{"formula": "BiCsH6Mg", "sg": "P3m1", "xc": "r2SCAN+D3(BJ)", "formation energy [eV per atom]": 0.1}
{"formula": "Co4CuP8Y4", "sg": "Amm2", "xc": "PBE", "volume [Å³ per atom]": 16}
{"formula": "PbHgS2", "sg": "I4/mcm", "xc": "PET-OMAD-S (machine-learned potential)", "formation energy [eV per atom]": -0.3}
{"formula": "ordered W0.5Mo0.5SSe", "sg": "P-3m1", "case": "uniaxial [1-100] strain of -0.5%", "xc": "PET-MAD-S 1.6+D3(BJ) (machine-learned potential)", "energy relative to the unstrained cell [meV/atom]": 0.256, "uniaxial stress, positive in tension [GPa]": -0.927}
{"formula": "CdI2-type Br2Fe", "sg": "P-3m1", "case": "uniaxial [11-20] strain of +1%", "xc": "HSE06", "magnetic moment [μB per atom]": 1.3, "measured": "unstrained Br2Fe (P-3m1): saturation moment per atom = 1.416 μB (in a saturating field, 4.2 K, magnetization above the metamagnetic transition at 3.15 T)"}
{"formula": "SiO2", "sg": "Ima2", "xc": "MACE-MPA-0+D3(BJ) (machine-learned potential)", "volume [Å³ per atom]": 18, "measured": "SiO2 (P3121): volume = 12.56 Å³/atom (diffraction)"}
{"formula": "Hf3NbO8", "sg": "Amm2", "case": "+2.25% (001) biaxial strain", "xc": "r²SCAN", "remark": "doubtful", "density of states within about 0.4 eV of the Fermi level [states/eV per atom]": 0.295}
{"formula": "CrMoO6", "case": "sheet, under an in-plane biaxial strain of -0.5%", "xc": "r²SCAN", "remark": "doubtful", "electron affinity [eV]": 7.8}